Computed values

Compound  Space group  System  Theory  Remark  Cell volume per atom [A^3/atom]  lab value
AuAg3In2  Amm2  -  r2SCAN+SOC  -  18.9  -
PbSH2  Cm  -  r2SCAN+rVV10  doubtful: it relaxed to a cell whose proportions differ from the given one's by over 8%  21.8  -
LaGdGa2Al6  Amm2  -  HISS  -  20.0  -
TaSi3CGe3  R3m  -  HSE12s+SOC  -  18.9  -
Mg2ScSn  P4/mmm  at 6 GPa  BEEF-vdW  -  20.2  -
indium(I) selenide  P-3m1  ε_biax = -1.5% in the (11-20) plane  optB86b-vdW  -  27.2  -
diamond cubic tin  -  ε_biax = -2.4% in the (001) plane  r2SCAN+rVV10  -  34.0  unstrained Sn (Fd-3m): volume 34.19 Å³/atom (diffraction)
ZrPdSn  P63mc  -  MS-PBEl  -  20.0  ZrPdSn (F-43m): volume 21.05 Å³/atom (diffraction)
wurtzite beryllium oxide  -  ε_biax = -2% in the (10-10) plane  r2SCAN meta-GGA  -  6.6  unstrained BeO (P63mc): volume 6.90 Å³/atom (diffraction)
Pb3Zn3Te5Se  Cm  -  r2SCAN+rVV10  -  33.1  -
BaHBrCl  Pm  ε_biax = +0.5% in the (001) plane  MACE-MPA-0 (machine-learned potential)  -  28.3  -
MgTaPd6  P4/mmm  -  LAK  -  16.3  -
W2SSe3  P-3m1  -  DFT-LDA  -  18.9  -
YbNi2Si2  I4/mmm  +1.5% biaxial strain in the (100) plane  OFR2  -  15.0  -
La2ScAg3  P4/mmm  -  HSE06 hybrid DFT  -  25.3  -
Zn4S2SeTe  I-42m  -  r2SCAN meta-GGA  -  22.4  -
BaAl2SiSe6  P1  ε_biax = +2.4% in the (010) plane  DFT (PBEsol)  -  26.6  -
PtRhCuAl3  I4/mmm  -  PET-OMAD-S (machine-learned potential)  doubtful: it relaxed to a cell whose proportions differ from the given one's by over 8%  13.4  -
dinickel germanide  P63/mmc  ε_biax = -1% in the (0001) plane  PET-OMat-S (machine-learned potential)  -  11.7  -
Si2Te3S  C2  -  DFT (PBEsol)  -  29.8  -
NaLiMgTe2  I-4m2  -  r2SCAN meta-GGA  -  29.1  -
AgO2F6  P-1  at 1 GPa  HSE06+D3(BJ)  doubtful: the cell isn't fully relaxed  12.9  -
CaGeTe2  Pm  -  SCAN+rVV10  -  30.3  -
KZn2BO3Cl2  R32  ε_biax = -0.75% in the (0001) plane  DFT (PBEsol)  -  20.4  -
wurtzite zinc oxide  -  ε_biax = +1.2% in the (10-10) plane  r2SCAN meta-GGA  -  11.9  unstrained ZnO (P63mc): volume 11.80 Å³/atom (diffraction)
AgBiSeF2  Cmcm  -  DFT (PBEsol)  -  21.3  -
IrGe2  P6/mmm  -  LAK  -  16.6  -
1T-vanadium ditelluride  -  -  rVV10  -  26.6  VTe2 (C2/m): volume 24.47 Å³/atom (diffraction)
KGaTe2  I4/mcm  -  r2SCAN meta-GGA  -  32.6  -
SnSTe  P21/c  -  r2SCAN+D3(BJ)  -  33.4  -
Hf3AlN2  Immm  -  PET-OMAD-S (machine-learned potential)  -  14.4  -
GeNH6F  R3m  -  DFT-LDA  -  9.5  -